First-principles data

Crystal	Symmetry	System	experiment	Theory	Remark	Result
PdCrSb2	P-3m1	-	-	SevenNet-0 (machine-learned potential)	-	c44 36.58 GPa; ν (Hill average) 0.411
ordered In0.75Al0.25P	Cm, monoclinic	(010) slab, d_slab = 8.3 Å	In0.75Al0.25P (alloy, P63mc): band gap = 2.05 eV (nanostructure, 300 K, cathodoluminescence)	HSE06@PBE	-	calculated band gap 2.1 eV
ordered Cd0.8Hg0.2S	R3m, rhombohedral	(11-20) slab, d_slab = 6.2 Å	-	PBEsol+D3(BJ)	-	conduction band minimum below the vacuum level 3.9 eV
orthorhombic germanium monoselenide	-	two-dimensional structure, number of layers: 3	GeSe (orthorhombic (GeS-type, Pnma)): ionisation energy = 5.47 eV (photoemission)	HSE06@PBE	-	ionization potential (IP) 4.8 eV
tetragonal LaC2	I4/mmm	(110) surface, 11.0 Å film	-	optB88-vdW	-	WF 2.4 eV
WTiS2Te2	P-6m2, hexagonal	neutral tungsten on the titanium site (W_Ti), 24-atom simulation cell	-	PBE+D3(BJ)	doubtful	N(E) within ~0.4 eV of E_F 0.543 states/eV per atom; near-E_F spin polarization -4.59 %
Cu6In3Al2GaO12	P-31m, trigonal	-	-	MACE-MPA-0 (machine-learned potential)	-	volume 12 Å³/atom
Ge3Si3N8	R3	C substituting for N (next to 3 Si), 1 in 16	-	GGA-PBEsol	-	net spin magnetization integrated over the cell 1 Bohr magnetons; highest spin magnetic moment among all atomic sites 0.215 Bohr magnetons
GaAlPSb	R3m, rhombohedral	-	-	PET-OMat-S (machine-learned potential)	-	Hill shear modulus 31.24 GPa; E_VRH 79.04 GPa; c11 98.58 GPa; c12 33.08 GPa; c13 30.97 GPa; c33 118.3 GPa
ordered Ge0.8125Si0.1875	Cm, monoclinic	neutral interstitial lithium atom (Li_i), in the germanium-rich limit, using a cell of 32 atoms	-	PET-OMAD-S (machine-learned potential)	-	defect formation enthalpy ΔH_f -0.1 eV
Zr2NbC2N	P-3m1	-	-	GGA-PBE	doubtful: it includes the strain energy of another functional's geometry	formation enthalpy -1.1 eV/atom
HfTi3S4O4	Cmmm, orthorhombic	-	-	SevenNet-l3i5 (machine-learned potential)	-	formation enthalpy -2.0 eV/atom